crystal; space group; case; measured; method; remark; result
ZrNb; No. 25; on the lattice of TaNb; -; hybrid DFT (HSE06); -; calculated electronic band gap 0.00 eV
Mn4FeAl2O; P-3m1; -; -; GAM; doubtful; heat of formation -0.35 eV atom⁻¹
Ba3Mn2FeO9; P3m1; +0.75% biaxial strain in the (0001) plane; -; DFT-PBEsol; -; "density of states within about 0.4 eV of the Fermi energy 0.419 states/eV per atom; spin polarisation of the electronic states near the Fermi level 32.71 %; max. atomic spin moment ms 3.096 μB; E_strain 1.231 meV/atom; average of the two in-plane principal stresses (tension taken as positive) 2.446 GPa"
Mg3Hg4Se2Te5; No. 160; -; -; DFT (r2SCAN); -; average volume per atom 32.6 Å^3/atom
TiNbAlC; P-3m1; P-3m1 order with 0% unlike pairs; -; WC; -; density of states within about 0.4 eV of the Fermi energy 0.353 states/eV per atom
HfSn2TiS8; No. 12; +1.2% biaxial strain in the (001) plane; -; hybrid DFT (HSE06); -; "unit cell dimension a 12.59 Å; unit-cell parameter b 7.411 Å; c lattice constant 7.120 Å; theoretical density 4.333 g/cc; average distance from each atom to its closest neighbor 2.493 Å; shortest Ti–X distance (X in the first shell) 2.439 Å"
Ti4GaC2O; No. 187; -; -; DFT (r2SCAN); -; "theoretical density 5.321 g/cc; average distance from each atom to its closest neighbor 2.203 Å; unit cell dimension a 3.027 Å; c lattice constant 11.85 Å; mean O-site bond distance (CN = 6) 2.248 Å"
pyrite-type GeN2; -; +1% biaxial strain in the (001) plane; -; hybrid DFT (HSE06); -; calculated minimum direct energy gap 4.184 eV
HfTiRuFe; No. 99; -; -; PET-OMat-S (machine-learned potential); -; lowest ω_opt(Γ) (< 0 if imaginary) 112.2 cm-1
MoNi4; I4/m; -0.75% uniaxial strain along [110]; -; DFT (r2SCAN); -; "density of states within about 0.2 eV of the Fermi energy 0.984 states/eV per atom; E_strain 0.510 meV/atom; uniaxial tensile stress (negative in compression) -1.672 GPa"
Hf3TaCu4; No. 123; -; -; HLE17; -; density of states within about 0.2 eV of the Fermi energy 0.948 states/eV per atom
Ag2BiPO6; No. 12; -; -; DFT (r2SCAN); -; average volume per atom 13.8 Å^3/atom
8H-silicon carbide; -; -0.8% biaxial strain in the (11-20) plane; unstrained SiC (α, P63mc): electron mass 0.6 m_e (averaged effective mass); DFT (LDA); -; CBM effective mass 0.38 m_0
Co3Cu3Al2; No. 38; +1.5% biaxial strain in the (001) plane; -; EAM (force field); -; "E_strain 2.158 meV/atom; average of the two in-plane principal stresses (tension taken as positive) 1.771 GPa"
ordered Ta1.5Nb0.5Ru; No. 2; -; -; DFT-PBEsol; -; average volume per atom 16.2 Å^3/atom
Na4GaCl5; No. 12; +1% biaxial strain in the (001) plane; -; SevenNet-l3i5 (machine-learned potential); -; "E_strain 0.648 meV/atom; average of the two in-plane principal stresses (tension taken as positive) 0.422 GPa"
CsAlAsH; No. 156; +1.6% biaxial strain in the (0001) plane; -; DD-r2SCANH; -; calculated electronic band gap 2.95 eV
silver aluminum telluride; No. 33; -; -; DFT-PBEsol; -; CBM effective mass 0.11 m_0
chalcopyrite magnesium silicon phosphide; No. 122; -3% uniaxial strain along [110]; unstrained MgSiP2 (chalcopyrite, I-42d): band gap 2.34 eV (UV-vis-NIR transmittance); QSGW; -; calculated minimum direct energy gap 2.374 eV
HgSe2; Fm-3m; on the lattice of ZnSe2; -; DFT (LDA); -; "density of states within about 0.2 eV of the Fermi energy 0.668 states/eV per atom; average vF 7.256 10⁵ m/s"
pyrochlore Lu2V2O7; No. 227; spins ferromagnetic; Lu2V2O7 (pyrochlore, Fd-3m): saturation moment per atom 0.169 μB (4.2 K); HSE12s; -; magnetic moment 0.18 μ_B/atom
PtCu6; No. 69; -; -; MACE-MPA-0 (machine-learned potential); without LO-TO splitting; ω_max(Γ) 239 cm-1
Mg4Pb3S6Se; No. 160; -; -; DFT (LDA); -; directional harmonic mean hole mass ⟨1/mh*⟩⁻¹ 1.744 m_0
GeIrSi; No. 62; -; -; PET-OMat-S (machine-learned potential); -; lowest ω_opt(Γ) (< 0 if imaginary) 21.63 cm-1